DFT results

crystal	space group	case	theory	remark	result	observed
rhombohedral barium bismuth oxide	#148	-	vdW-DF-C09	-	E_f -2.14 eV atom⁻¹	-
Cu2O (red copper oxide)	#224	(311) face, 7.6 Å slab	HISS	-	calculated smallest valence-to-conduction band gap at the same k-point 1.232 eV	bulk Cu2O (cuprite, Pn-3m): band gap 2.17 eV
MnFeAl intermetallic	#107	-	HSE12	-	calculated energy band gap 0.00 eV	-
NbPt12Zn3 intermetallic	#123	neutral Va_Zn defect (site 2 of 2), 32-site supercell	r2SCAN+SOC	-	density of electronic states g(E) within roughly 0.4 eV on either side of the Fermi level 0.695 states/eV per atom	-
ordered Sn0.2Si0.8	#15	P_Si defect (site 2 of 4), 1 of 24 replaced	r²SCAN	-	lattice parameter along the a axis 5.653 angstrom; lattice constant b 28.25 angstrom; c-axis length 3.984 angstrom; ⟨d⟩ from the doped site to its 4 NNs 2.472 angstrom; change in cell volume per atom -0.675 %	-
Ti2CuAl3 intermetallic	#194	(10-10) face, 13.3 Å slab	r²SCAN	-	average nearest-neighbour interatomic distance 2.591 angstrom; film thickness (nucleus to nucleus) 12.21 angstrom; shortest interatomic distance 2.442 angstrom	-
Cs2PbSbH	P21/m	(010) surface, 9.3 Å film	PET-MAD-S 1.6 (machine-learned potential)	-	surface energy σ 0.32 J/m^2	-
MnZnSiO5	#2	Ta_Mn defect (site 1 of 2), 1 of 4 replaced	r2SCAN+rVV10	not the ground state	net spin magnetic moment per cell 10 μB; largest single-site spin moment (m_max) 3.073 μB	-
YZrBi intermetallic	#129	(100) face, 10.8 Å slab	GGA-PBEsol	-	work function φ 3.64 eV	-
palladium boride (Pd6B)	#15	neutral H_i defect, 42-site supercell	GGA-PBEsol	-	density of electronic states g(E) within roughly 0.4 eV on either side of the Fermi level 0.935 states/eV per atom	-
palladium sulfide (Pd3S)	#63	Mo_Pd defect (10-fold site), 1 of 24 replaced	optB88-vdW	-	density of electronic states g(E) within roughly 0.4 eV on either side of the Fermi level 0.588 states/eV per atom	-
TaMnCoGa	F-43m	Ru substituting for Co, 1 in 8	GGA-PBEsol	-	ΔE_sub -0.03 eV	-
MnCrSb2O8	#65	-	r²SCAN	not the ground state	lattice parameter along the a axis 6.418 angstrom; lattice constant b 6.756 angstrom; c-axis length 6.091 angstrom	-
Ru2Mn2ScLuSi4	#21	-	r²SCAN	-	bulk modulus B 152 GPa	-
CoAgAl2 intermetallic	#164	In_Al defect, 1 of 18 replaced	r²SCAN	doubtful	ΔE_sub 0.91 eV	-
A-type lanthanum sesquioxide	-	Br_O defect (4-fold site), 1 of 27 replaced	r2SCAN+D3(BJ)-ATM	doubtful	net spin magnetic moment per cell 0.500 μB; largest single-site spin moment (m_max) 0.013 μB	-
B33 AlZr	-	Ta_Zr defect, 1 of 12 replaced	optB88-vdW	doubtful: it includes the strain energy of another functional's geometry	ΔE_sub 0.69 eV	-
NiPtAg4Cu10 intermetallic	#6	-	BLYP	doubtful: it includes the strain energy of another functional's geometry	E_f 0.12 eV atom⁻¹	-
sodium gallium silicide (NaGaSi)	#194	-	r2SCAN+D3(BJ)	-	CBM effective mass 0.37 mₑ	-
LaY5As6	C2/m	neutral La-on-Y antisite (site 3 of 3), 36-atom cell, from the pure elements	r²SCAN	-	defect formation enthalpy ΔHf 0.18 eV	-
3C-gallium monophosphide	-	Sc_Ga defect, 1 of 16 replaced	DD-r2SCANH	-	calculated largest gap near EF 2.315 eV; calculated gap between the highest occupied and lowest unoccupied levels 2.315 eV	undoped GaP (zincblende, F-43m): band gap 2.27 eV (300 K)
SrAuZn2Sn intermetallic	#107	(100) face, 8.9 Å slab	r2SCAN+SOC	doubtful: it includes the strain energy of another functional's geometry	surface energy σ 0.86 J/m^2	-
HfRhCuZn intermetallic	#216	(110) face, 10.9 Å slab	r²SCAN	-	surface energy σ 1.72 J/m^2	-
hafnium tungsten ruthenium carbide (HfWRuC)	#187	-	HSE	-	density of electronic states g(E) within roughly 0.4 eV on either side of the Fermi level 0.398 states/eV per atom	-